orthorhombic AgMo (Cmmm), -1.2% biaxial strain in the (010) plane; PW91 (remark: doubtful: it relaxed to a cell whose proportions differ from the given one's by over 8%); average DOS within approximately ±0.2 eV of the Fermi level 0.739 states/eV per atom; average Fermi velocity 5.304 10⁵ m/s; energy relative to the unstrained structure 2.793 meV/atom; average in-plane stress (σ_xx + σ_yy)/2 (tensile > 0) -2.284 GPa
orthorhombic AgAsClIn (I212121), -1% biaxial strain in the (001) plane; r2SCAN+D3(BJ); calculated bandgap 0.40 eV
rhombohedral AlGaO3 (R32), on the lattice of InAlO3; DFT-PBE; average nearest-neighbor distance 2.019 Å; average distance from the Ga site to its 6 nearest neighbors 2.124 Å
orthorhombic GeSi (Pmm2), +2.4% biaxial strain in the (001) plane; PET-OMat-S (machine-learned potential) (remark: without LO-TO splitting); highest optical phonon frequency at Γ 442 cm-1; vs experiment: Si0.5Ge0.5 (diamond-type random alloy, Fd-3m): highest zone-centre phonon = 490 cm⁻¹ (film, 300 K, Raman scattering)
MgHg3Zn2S6 (P3m1), -1.5% uniaxial strain along [0001]; DFT (r2SCAN); calculated bandgap 0.73 eV
monoclinic Ga3Pd7 (C2/m); WC; average DOS within approximately ±0.2 eV of the Fermi level 0.296 states/eV per atom
Ti3Co3SnSi2 (P-62m), on the lattice of Ti3Co3GeSi2; DFT-PBEsol; average DOS within approximately ±0.2 eV of the Fermi level 0.741 states/eV per atom
trigonal CN2VW2 (P3m1); PET-OMat-S (machine-learned potential) (remark: without LO-TO splitting); highest optical phonon frequency at Γ 687 cm-1
rhombohedral BiSb3Se3Te3 (R3m); optB88-vdW (remark: doubtful: it includes the strain energy of another functional's geometry); ΔH_f -0.18 eV/atom
Cu2CdZnO4 (Cm); DFT-PBE; ΔH_f -0.73 eV/atom
orthorhombic Hf2O8VZr (Pmm2), on the lattice of Hf2ZrNbO8; revTPSS; net magnetization 0.08 Bohr magnetons per atom
tetragonal CoNi6Pd (P4/mmm); DFT-PBEsol; atomic volume 11.0 Å3/atom
monoclinic Ge5Si11 (Pm), +1% biaxial strain in the (010) plane; PET-OMAD-S (machine-learned potential); energy relative to the unstrained structure 2.309 meV/atom; average in-plane stress (σ_xx + σ_yy)/2 (tensile > 0) 1.734 GPa
tetragonal FePdPt2 (P4/mmm), on the lattice of FePdNi2; LDA (VWN); net magnetization 0.87 Bohr magnetons per atom
tetragonal CaGaO6SrTa (I-4), +1.2% biaxial strain in the (001) plane; DFT (r2SCAN) (remark: doubtful); m_e* 1.92 m_0
MnBi2Se2Te2 (R3m), +2% biaxial strain in the (0001) plane; rev-vdW-DF2; maximum local spin moment 4.221 μ_B; energy relative to the unstrained structure 5.036 meV/atom; average in-plane stress (σ_xx + σ_yy)/2 (tensile > 0) 1.410 GPa